DFT results

compound; space group; case; method; remark; highest-frequency Γ mode without LO–TO splitting [cm⁻¹]; experiment
Ag₇Cu; I4/mmm; -; PBEsol; without LO-TO splitting; 188; -
Cu₂SnS₂Se; Cmc2₁; -; r2SCAN; without LO-TO splitting; 348; -
MgTaRu₂; P4/mmm; -; PBEsol; without LO-TO splitting; 330; -
β-InSe; P6₃/mmc; +1% uniaxial strain along [0001]; LDA; without LO-TO splitting; 236; unstrained InSe (P63/mmc): highest zone-centre phonon 227 cm⁻¹ (micro-Raman at room temperature)